Calculated properties

Within PBE0, tetragonal hafnium oxide (P42/nmc, no. 137) is found to have a calculated direct gap Eg^dir of 7.17 eV, a ρ of 10.54 g/cm³ and an energy above the lowest-energy combination of other phases of 49 meV/atom. In the lab, HfO2 (monoclinic, P21/c) shows a smallest direct gap of 5.61 eV (powder, 300 K, diffuse reflectance). In the lab, HfO2 (tetragonal, P42/nmc) shows a density of 10 g/cm³.
Within DFT-r2SCAN, Mn2Rh (Pnma) is found to have a net magnetization of 0.00 μB per atom.
Within DFT-HSE06, orthorhombic Ra3SnO4(O2) (Cmmm, no. 65) is found to have a V/N of 17.7 Å³ per atom.
orthorhombic thallium(III) sulfide (Cmc21, no. 36) was studied in r2SCAN+rVV10, where its net magnetization equals 0.00 μB per atom.